How well do first-principles methods describe Ca4Cu3Zn2P5 (P63/mmc)?

### Volume
| source | value | notes |
|---|---|---|
| lab | 18.72 Å³/atom | diffraction |
| r2SCAN meta-GGA | 18.55 Å³/atom | calculated |
| r²SCAN+rVV10 | 18.34 Å³/atom | calculated |